{"compound": "Lu5TiZn6", "space_group": "Immm", "method": "DFT (r2SCAN)", "volume [Å^3/atom]": 19.8}
{"compound": "monoclinic C2Cl6Zn", "space_group": "#14", "system": "P = 2 GPa", "method": "r²SCAN+D3(BJ)", "volume [Å^3/atom]": 21.3}
{"compound": "monoclinic P6PtSr", "space_group": "#12", "method": "DFT (r2SCAN)", "volume [Å^3/atom]": 21.8}
{"compound": "triclinic C6H12N2S4", "space_group": "#2", "method": "r²SCAN+D3(BJ)", "volume [Å^3/atom]": 10.5}
{"compound": "monoclinic Co7Cr3", "space_group": "#12", "method": "MACE-MPA-0 (machine-learned potential)", "volume [Å^3/atom]": 10.9}
{"compound": "tetragonal Ga4MnNi5", "space_group": "#123", "method": "SOGGA", "volume [Å^3/atom]": 11.7}
{"compound": "tetragonal CoCr", "space_group": "#123", "method": "hybrid DFT (HSE06)", "volume [Å^3/atom]": 10.3}
{"compound": "monoclinic indium(III) sulfide (In2S3)", "space_group": "#11", "method": "DFT (PBEsol)", "volume [Å^3/atom]": 23.0, "experiment": "In2S3 (R-3c): volume 21.83 Å³/atom (diffraction)"}
{"compound": "tetragonal Au2LaLi2", "space_group": "#139", "system": "biaxially strained by -0.8% in the (001) plane", "method": "HISS+SOC", "volume [Å^3/atom]": 21.3}
{"compound": "A15 IrNb3", "system": "biaxially strained by +2.4% in the (111) plane", "method": "rMS-RPBEl", "volume [Å^3/atom]": 17.3, "experiment": "unstrained IrNb3 (Pm-3n): volume 16.92 Å³/atom (diffraction)"}
{"compound": "rhombohedral Ge2N8SiSn3", "space_group": "#160", "method": "DFT (PBEsol)", "volume [Å^3/atom]": 11.2}
{"compound": "tetragonal Mg2Y3", "space_group": "#123", "system": "P = 3 GPa", "method": "PET-MAD-S 1.6 (machine-learned potential)", "volume [Å^3/atom]": 27.1}
{"compound": "tetragonal AgIn8", "space_group": "#139", "system": "P = 2 GPa", "method": "DFT (r2SCAN)", "volume [Å^3/atom]": 24.0}
{"compound": "monoclinic AlInK2Sb2", "space_group": "#8", "method": "LAK", "volume [Å^3/atom]": 35.9}
{"compound": "orthorhombic LaZn2", "space_group": "#74", "system": "biaxially strained by +1.5% in the (010) plane", "method": "DFT (PBEsol)", "volume [Å^3/atom]": 21.4, "experiment": "unstrained LaZn2 (Imma): volume 23.00 Å³/atom (diffraction)"}
{"compound": "tetragonal AgCs4O2RbSe", "space_group": "#123", "method": "SOGGA11", "volume [Å^3/atom]": 46.1}
{"compound": "Ti5WCo4", "space_group": "P4/mmm", "system": "at 2.5 GPa", "method": "PET-OMat-S (machine-learned potential)", "volume [Å^3/atom]": 13.6}
{"compound": "tetragonal AlCaInSe4", "space_group": "#82", "method": "DFT-LDA", "remark": "doubtful: it relaxed to a cell whose proportions differ from the given one's by over 8%", "volume [Å^3/atom]": 26.1}
{"compound": "tetragonal O6RuScSr2", "space_group": "#123", "system": "P4/mmm ordered phase, 67% dissimilar pairs", "method": "DFT (PBEsol)", "volume [Å^3/atom]": 12.5}
{"compound": "monoclinic Mg3MoO6", "space_group": "#12", "method": "DFT (r2SCAN)", "volume [Å^3/atom]": 10.5}
{"compound": "monoclinic CGe6PbSi6", "space_group": "#8", "system": "biaxially strained by -0.5% in the (001) plane", "method": "DFT (r2SCAN)", "volume [Å^3/atom]": 20.2}
{"compound": "triclinic Al4As3Na4P", "space_group": "#1", "method": "DFT (r2SCAN)", "volume [Å^3/atom]": 22.9}
{"compound": "BaSrSn4", "space_group": "P2/m", "method": "MACE-MPA-0 (machine-learned potential)", "remark": "doubtful: it relaxed to a cell whose proportions differ from the given one's by over 8%", "volume [Å^3/atom]": 33.7}
{"compound": "monoclinic C3H6O", "space_group": "#14", "system": "P = 3 GPa", "method": "rVV10", "volume [Å^3/atom]": 7.0, "experiment": "C3H6O (P21/c) at ambient pressure: volume 8.06 Å³/atom (293 K, diffraction)"}